We ran SevenNet-0 (machine-learned potential) on rock-salt ScAs [Fm-3m] (remark: without LO-TO splitting) and found that its highest zone-center phonon is 154 cm⁻¹. In experiments on GaSb (F-43m), the highest zone-centre phonon is 226 cm⁻¹ (by Raman scattering, on a bulk sample). When GaSb (gallium antimonide) [#123] is calculated with DFT-PBE (remark: without LO-TO splitting), the highest zone-center phonon is 92 cm⁻¹.